[rev-vdW-DF2] SrGeF2I2 (space group R-3m): mean atomic volume = 26.4 Å^3/atom
[SevenNet-0 (machine-learned potential)] NaLaZr2O6 (space group Pmm2) (remark: without LO-TO splitting): highest phonon wavenumber at q = 0 (without LO–TO splitting) = 738 cm^-1
[LDA+SOC] stannous iodide, sheet: calculated band gap E_g = 1.76 eV
[PBE+D3(BJ)] HfPd2Te4Se2 (space group P3m1): mean atomic volume = 23.9 Å^3/atom
[PW91] WSiC2 (space group Pm), +1% axial strain in the [010] direction: density of states N(E) averaged over approximately E_F ± 0.4 eV = 0.355 states/eV per atom
[LAK] SnGe6Si (space group Cm), +3% biaxial strain in the (001) plane, other dimensions held: density of states N(E) averaged over approximately E_F ± 0.2 eV = 0.009 states/eV per atom
[DFT-PBE] Zr3GeO8 (space group Immm), -2% uniaxial strain along [010]: maximum distance from Zr to its first-shell neighbors = 2.148 Å, average transverse strain = 0.252 %
[rev-vdW-DF2] Sn2AsBr (space group Amm2): mean Fermi speed = 4.223 10⁵ m/s
[HSEsol] TiSi2C3 (space group I-4m2), +2% (001) biaxial strain: calculated direct band gap = 1.661 eV
[DFT-PBEsol] Fe2CoPtB4 (space group Pm): net spin moment = 0.12 μ_B/atom
[DFT-PBEsol] GaAl4P2Sb3 (space group R3m), -2.25% (10-10) biaxial strain: strain energy E_s = 10.49 meV/atom, mean in-plane normal stress in the tension-positive convention = -2.883 GPa
[DFT (LDA)] Ca2AlTaO6 (space group I4/m): average electron effective mass = 1.24 mₑ
[PBE+U] NaV2O5 (space group Pmn21): net spin moment = 0.12 μ_B/atom
[PBE+D3(BJ)] 3R-moly disulfide (space group R3m), +0.75% (0001) biaxial strain (remark: without LO-TO splitting): highest phonon wavenumber at q = 0 (without LO–TO splitting) = 460 cm^-1; vs measured: unstrained MoS2 (P63/mmc): highest zone-centre phonon = 470 cm⁻¹ (300 K, infrared reflectivity)
[DFT (LDA)] In2AlGaO6 (space group R3), under +2.25% shear between [1-100] and [0001] (remark: doubtful): hole effective mass (harmonic mean over directions) = 1.549 mₑ
[DFT (LDA)] Mg3CdO4 (space group Pm-3m): calculated band gap E_g = 1.17 eV